DFT results

| Formula | Symmetry | System | experiment | Theory | Remark | Result |
|---|---|---|---|---|---|---|
| hexagonal ZrS₂ | P6₃mc | ε_[112̄0] = +1%, uniaxial | unstrained ZrS2 (P-3m1): highest zone-centre phonon = 335 cm⁻¹ (Raman at room temperature) | r2SCAN+D3(BJ) | without LO-TO splitting | top zone-centre optical mode 350 cm-1 |
| tetragonal PtTiY | P4/nmm | - | - | PET-OMat-S (machine-learned potential) | - | C44 26.14 GPa; Poisson's ratio νH in the Hill approximation 0.360; longitudinal wave velocity of the polycrystalline aggregate 4.047 km/s; transverse sound velocity vt of the polycrystalline aggregate 1.890 km/s; θD from elastic constants 226.9 K |